LiAgI<sub>2</sub> (I4<sub>1</sub>/amd, no. 141) was studied in r²SCAN+rVV10, where its calculated band gap E<sub>g</sub> equals 1.77 eV.

Cs<sub>2</sub>PtO (P-3m1, no. 164) was studied in HSE06 hybrid DFT, where its calculated band gap E<sub>g</sub> equals 1.44 eV.

Within r2SCAN meta-GGA, Ba3Au2 (P4/mbm) is found to have a calculated band gap E<sub>g</sub> of 0.00 eV.

CsLaF4 (P4/mmm) was studied in HSE06 hybrid DFT, where its calculated band gap E<sub>g</sub> equals 8.05 eV.

Within r2SCAN meta-GGA, GaCr<sub>3</sub>S<sub>6</sub> (R3, no. 146) is found to have a calculated band gap E<sub>g</sub> of 1.13 eV.

Within HSE06 hybrid DFT, AgGeF<sub>5</sub> (I-4, no. 82) is found to have a calculated band gap E<sub>g</sub> of 4.21 eV.

RbCaRhH<sub>6</sub> (R3m, no. 160) was studied in HSE06 hybrid DFT, where its calculated band gap E<sub>g</sub> equals 4.47 eV.

Within HSE06 hybrid DFT, YAcCF2 (P3m1) is found to have a calculated band gap E<sub>g</sub> of 1.87 eV.

Na2Au3Ge (R-3m) was studied in r2SCAN meta-GGA, where its calculated band gap E<sub>g</sub> equals 0.00 eV.

Within r²SCAN+rVV10, IrI2Cl (C2/m) is found to have a calculated band gap E<sub>g</sub> of 1.38 eV.

Li2CaO2 (P-3m1) was studied in HSE06 hybrid DFT, where its calculated band gap E<sub>g</sub> equals 6.39 eV.

Ba<sub>3</sub>Ag<sub>2</sub>Te<sub>6</sub> (Imm2, no. 44) was studied in HSE06 hybrid DFT, where its calculated band gap E<sub>g</sub> equals 0.90 eV.

Within HSE06 hybrid DFT, ZrSn<sub>2</sub>S<sub>6</sub> (C2/m, no. 12) is found to have a calculated band gap E<sub>g</sub> of 1.52 eV.

Within HSE06 hybrid DFT, LiCu3Te2 (R-3m) is found to have a calculated band gap E<sub>g</sub> of 1.43 eV.

Within r2SCAN meta-GGA, BaCeAg<sub>2</sub>O<sub>4</sub> (C2/m, no. 12) is found to have a calculated band gap E<sub>g</sub> of 1.97 eV.

As measured, BP (F-43m) has a band gap of 2.0 eV (298 K). wurtzite boron monophosphide (P6<sub>3</sub>mc, no. 186) was studied in r2SCAN meta-GGA, where its calculated band gap E<sub>g</sub> equals 1.20 eV.

Within HSE06 hybrid DFT, Cs<sub>2</sub>ZnF<sub>4</sub> (I4/mmm, no. 139) is found to have a calculated band gap E<sub>g</sub> of 7.07 eV.

In experiments on Ga2O3 (Pna21), the band gap is 4.9 eV (κ). κ-gallia (Pna2<sub>1</sub>, no. 33) was studied in r2SCAN meta-GGA, where its calculated band gap E<sub>g</sub> equals 3.16 eV.

Within DD-r²SCANH with spin-orbit coupling, MgCd<sub>2</sub>TeO<sub>6</sub> (P2<sub>1</sub>/c, no. 14) is found to have a calculated band gap E<sub>g</sub> of 4.59 eV.

Within r2SCAN meta-GGA, YbCd<sub>2</sub> (P6<sub>3</sub>/mmc, no. 194) is found to have a calculated band gap E<sub>g</sub> of 0.00 eV.

Rb<sub>2</sub>PbO<sub>3</sub> (Cmc2<sub>1</sub>, no. 36) was studied in HSE06 hybrid DFT, where its calculated band gap E<sub>g</sub> equals 2.77 eV.

Within rev-vdW-DF2, NbO<sub>2</sub>I (Ama2, no. 40) is found to have a calculated band gap E<sub>g</sub> of 0.66 eV.

SnOF<sub>2</sub> (C2/c, no. 15) was studied in r²SCAN+rVV10, where its calculated band gap E<sub>g</sub> equals 2.46 eV.

scandium oxyiodide (P4/nmm, no. 129) was studied in HSE06+D3, where its calculated band gap E<sub>g</sub> equals 3.07 eV.

Tl<sub>4</sub>BaV<sub>2</sub>O<sub>8</sub> (I4<sub>1</sub>/a, no. 88) was studied in G0W0 with spin-orbit coupling, where its calculated band gap E<sub>g</sub> equals 4.07 eV.

Within HSE06 hybrid DFT, In<sub>2</sub>(NO<sub>2</sub>)Cl<sub>5</sub> (Amm2, no. 38) is found to have a calculated band gap E<sub>g</sub> of 3.93 eV.

Hg<sub>2</sub>Sb<sub>3</sub>Br (C2/c, no. 15) was studied in HSE06 hybrid DFT, where its calculated band gap E<sub>g</sub> equals 1.22 eV.

fresnoite (Ba<sub>2</sub>TiSi<sub>2</sub>O<sub>8</sub>) was studied in HSE06 hybrid DFT, where its calculated band gap E<sub>g</sub> equals 5.85 eV.

Within HSE06 hybrid DFT, orthorhombic barium dichloride (Pnma, no. 62) is found to have a calculated band gap E<sub>g</sub> of 6.34 eV.

Within DFT (PBEsol), Na<sub>2</sub>BaO (P4/nmm, no. 129) is found to have a calculated band gap E<sub>g</sub> of 0.00 eV.

Measurements on Cs2AgBiBr6 (Fm-3m) find a band gap of 2.19 eV (double perovskite, earlier high-pressure experiment). CABB double perovskite was studied in r²SCAN+rVV10, where its calculated band gap E<sub>g</sub> equals 1.60 eV.

Na<sub>2</sub>(NO<sub>3</sub>)Br (Pnma, no. 62) was studied in HSE06 hybrid DFT, where its calculated band gap E<sub>g</sub> equals 4.36 eV.